Calculated properties

We ran DFT-PBEsol on Hf2GeN (No. 194) and found that its ρ is 12.37 g cm⁻³, its signed distance to the hull of all other phases (positive above) is 77 meV/atom and its N(EF) is 0.35 per eV per atom.
We ran DFT-r2SCAN on NiAs-type LaI and found that its total magnetic moment per atom is 0.00 μB per atom.
When La27Ir17Ga (No. 1) is calculated with DFT-r2SCAN, the ρ is 9.72 g cm⁻³, the signed distance to the hull of all other phases (positive above) is 21 meV/atom, the E_coh per atom is 5.83 eV atom⁻¹ and the N(EF) is 0.79 per eV per atom.
We ran DFT-r2SCAN on the (301) surface of VAl8 (No. 139) and found that its r²SCAN adsorption energy of H is -0.31 eV, its r²SCAN adsorption energy of Cl is -1.43 eV and its E_ads(H) − E_ads(Cl) (r2SCAN) is 1.12 eV.
We ran HSE06+D3 on BiGeTe3 (R-3) and found that its total magnetic moment per atom is 0.00 μB per atom.
We ran r²SCAN+DMFT at 600 K with a fixed double counting on Co3Rh (P-6m2) (double counting: fixed, kelvin: 600) and found that its magnetic-ion contribution to the states at the poorer edge of the DMFT gap (0 if there is no gap or a wide band sets it) is 0.00 %.
We ran r²SCAN+rVV10 on AgOCN (No. 11) and found that its cell volume per atom is 14.0 Å³/atom. Measurements on it find a volume of 14.89 Å³/atom (diffraction).
When ThIrAl (No. 189) is calculated with DFT-r2SCAN, the total magnetic moment per atom is 0.00 μB per atom.